{"compound": "orthorhombic CaFe2Se4", "space_group": "Cmmm, no. 65", "method": "r2SCAN", "net magnetic moment μ [Bohr magnetons per atom]": 0.0}
{"compound": "tetragonal ThAl2", "space_group": "I41/amd, no. 141", "method": "r2SCAN", "formation enthalpy [eV/atom]": -0.5, "experiment": "ThAl2 (P6/mmm): formation enthalpy = -140 kJ/mol, or -0.485 eV/atom (298 K, direct synthesis calorimetry)"}
{"compound": "monoclinic Rb2NaVO4", "space_group": "P21/m, no. 11", "method": "an optimally tuned hybrid with spin-orbit coupling", "calculated Eg [eV]": 6.9}
{"compound": "cubic Li3TaS4", "space_group": "P-43m, no. 215", "method": "DD-r2SCANH with spin-orbit coupling", "minimum direct energy gap less the fundamental gap with the dielectric-dependent hybrid DD-r²SCANH [eV]": 0.32}
{"compound": "monoclinic LiAlCl4", "space_group": "P21/c, no. 14", "method": "r2SCAN+rVV10", "cell volume per atom [Å³/atom]": 23, "experiment": "volume = 24.63 Å³/atom (diffraction)"}
{"compound": "MnBe2P2", "space_group": "P-3m1", "method": "r2SCAN+rVV10", "net magnetic moment μ [Bohr magnetons per atom]": 0.0}
{"compound": "rock-salt BaSe", "space_group": "Fm-3m, no. 225", "method": "PBE", "mass per unit volume [g/cc]": 4.87, "energy above the convex hull of competing phases [meV/atom]": -1020, "energy of cohesion [eV/atom]": 4.34, "experiment": "density = 5.02 g/cm³ (B1), cohesive energy = 800 kJ/mol, or 4.15 eV per atom (heats of formation)"}
{"compound": "beta-NaVO3", "space_group": "Pnma", "method": "r2SCAN", "mass per unit volume [g/cc]": 2.96, "energy above the convex hull of competing phases [meV/atom]": 10, "energy of cohesion [eV/atom]": 5.35, "experiment": "density = 2.92 g/cm³ (β, metamunirite, calculated from unit cell, X-ray)"}
{"compound": "orthorhombic Pt5Sn", "space_group": "Cmmm, no. 65", "method": "PBE", "formation enthalpy [eV/atom]": -0.2}
{"compound": "tetragonal BeZn2As2", "space_group": "P-4m2, no. 115", "method": "r2SCAN", "formation enthalpy [eV/atom]": -0.1}
{"compound": "monoclinic TlLu5Se8", "space_group": "C2/m, no. 12", "method": "r2SCAN+rVV10", "mass per unit volume [g/cc]": 7.37, "energy above the convex hull of competing phases [meV/atom]": 38, "energy of cohesion [eV/atom]": 5.25}
{"compound": "monoclinic NaMnF4", "space_group": "C2/m, no. 12", "system": "double counting: following, kelvin: 600", "method": "PBEsol+DMFT at 600 K", "relative DMFT spectral weight of the magnetic ions at the poorer gap edge (taken as 0 for no gap or a gap set by a wide band) [%]": 78}
{"compound": "hexagonal IrAl2", "space_group": "P6422, no. 181", "method": "PBE", "formation enthalpy [eV/atom]": -0.7}
{"compound": "orthorhombic NiMnO3", "space_group": "Cmmm, no. 65", "method": "r2SCAN+U", "formation enthalpy [eV/atom]": -1.5}
{"compound": "orthorhombic NaSr2GdTe4", "space_group": "Cmmm, no. 65", "method": "r2SCAN", "formation enthalpy [eV/atom]": -1.8}
{"compound": "monoclinic AgHg2GaO4", "space_group": "P2/m, no. 10", "method": "r2SCAN", "cell volume per atom [Å³/atom]": 15}
{"compound": "AgMn2FeTe4", "space_group": "P-4m2", "method": "r2SCAN", "formation enthalpy [eV/atom]": -0.3}
{"compound": "CaF2-type NiSi2", "method": "PBE", "elastic shear modulus [GPa]": 48, "elastic modulus (E) [GPa]": 129}
{"compound": "Mn5Cl8", "space_group": "C2/m", "method": "r2SCAN+U+rVV10", "largest atomic magnetic moment [μ_B]": 4.48, "spontaneous magnetization [T]": 0.00, "ferromagnetic stabilization energy relative to the lowest competing magnetic order [meV per magnetic atom]": -60}
{"compound": "Hf4Ta5C5N4", "space_group": "I4/mmm", "method": "r2SCAN", "elastic shear modulus [GPa]": 198, "elastic modulus (E) [GPa]": 488}
{"compound": "orthorhombic FeHfTa4O13", "space_group": "Amm2, no. 38", "method": "PBE", "formation enthalpy [eV/atom]": -2.7}
{"compound": "tetragonal ScOF", "space_group": "I-4m2, no. 119", "method": "HSE06", "calculated Eg (direct) [eV]": 6.02, "mass per unit volume [g/cc]": 3.17}
{"compound": "orthorhombic Cs2MnSe2", "space_group": "Ibam, no. 72", "method": "r2SCAN+rVV10", "net magnetic moment μ [Bohr magnetons per atom]": 0.0}
{"compound": "tetragonal GdCuGa3", "space_group": "I4mm, no. 107", "method": "r2SCAN+rVV10", "mass per unit volume [g/cc]": 8.13, "energy above the convex hull of competing phases [meV/atom]": -30, "energy of cohesion [eV/atom]": 4.05, "N(EF) [per eV per atom]": 0.23}